DFT results

| Compound | Space group | Theory | Result | experiment |
|---|---|---|---|---|
| C13H15AlN2 | P-1 | r²SCAN+rVV10 shifted to the HSE06 gap | refractive index n at 40° from [100] (λ = 589 nm) 1.68; refractive index at 589 nm in a direction 31° from the b axis 1.85; index of refraction at 589 nm for light polarized 33° from the c-axis 2.03 | - |
| Li4TiTe3O12 | P2 | r2SCAN meta-GGA | average Li Bader charge 0.91 e; average Ti Bader charge 2.35 e; average Te Bader charge 3.10 e; average O Bader charge -1.28 e | - |
| Ba2Sn3Ge2 | C2/m | r2SCAN meta-GGA | average Ba Bader charge 1.25 e; average Sn Bader charge -0.36 e; average Ge Bader charge -0.70 e | - |
| Cs2KMn(CN)6 | P21/c | r2SCAN meta-GGA | electron density-of-states effective mass 8.2 mₑ; conduction-band effective DOS at room temperature 5.9e+20 cm^-3; separation between the lowest conduction band and the next one of the same spin 0.00 eV; separation between the spin-up and spin-down conduction band minima 2.50 eV; valence band DOS mass 14 mₑ; effective density of states at the valence band edge at room temperature 1.4e+21 cm^-3 | - |
| RbCoAsCl6 | C2 | r²SCAN+U+rVV10 | conduction-band effective mass along b 23 mₑ | - |
| C10H24ClGaN2O2 | P-1 | r²SCAN+rVV10 | Cl NQCC (absolute value) 29.5 MHz; frequency of the uppermost Cl NQR line 14.8 MHz | - |
| CoAuZn6 | C2/m | r2SCAN meta-GGA | ΔHf -0.04 eV atom⁻¹ | - |
| CuV6O15 | P1 | r²SCAN+U | ratio of bulk modulus to shear modulus 1.99; compressional wave velocity 6.22 km/s; transverse elastic wave velocity vt 3.41 km/s; Debye velocity 3.80 km/s; T_Debye 495 K; glass limit of κ_lat 1.4 W/mK | - |
| C10H7F3O3 | P-1 | r²SCAN+rVV10 | volume 9.6 Å^3/atom | volume 10.09 Å³/atom (100 K, diffraction) |
| Ba6Au5As | Immm | r2SCAN meta-GGA | imaginary dielectric function ε2 (interband only) at 0.5 eV 52; imaginary dielectric function ε2 (interband only) at 0.75 eV 24; imaginary dielectric function ε2 (interband only) at 1 eV 12; imaginary dielectric function ε2 (interband only) at 1.25 eV 9.5; imaginary dielectric function ε2 (interband only) at 1.5 eV 9.3; imaginary dielectric function ε2 (interband only) at 2 eV 8.6 | - |
| KH3PO3F | P21/c | r²SCAN shifted to the HSE06 gap | zero-frequency electronic refractive index 1.47; electronic part of the relative permittivity (εel) 2.17; refractive index at a wavelength of 589 nm 1.48; long-wavelength birefringence 0.022; birefringence at a wavelength of 589 nm 0.023; Vd 80 | - |
| BiAuOSe | P21 | r²SCAN + SOC | valence-band spin splitting 100 meV; VB spin-splitting coefficient α 0.56 eV Å; SOC-induced conduction-band spin splitting 60 meV; spin-splitting parameter α of the conduction band 0.60 eV Å | - |
| La6Ag3Ga | P21/m | r2SCAN meta-GGA | Drude plasma frequency 1.54 eV; root mean square (RMS) electron velocity on the Fermi surface 1.79 ×10⁵ m/s; resistivity–mean free path product (ρλ) 40.5 ×10⁻¹⁶ Ω m²; minimum unscreened plasma frequency 1.38 eV; maximum plasma frequency 1.73 eV; product of bulk resistivity and mean free path (ρ0λ) along the optimal axis 33.3 ×10⁻¹⁶ Ω m² | - |
| Cs8I5Br3 | R-3m | r²SCAN+rVV10 | volume 52.9 Å^3/atom | - |
| C18H20N6O6 | P-1 | r²SCAN+rVV10 | volume 9.0 Å^3/atom | - |
| NaBa4B10O18BrF2 | P21/c | HSE06 hybrid DFT | calculated band gap 6.28 eV | - |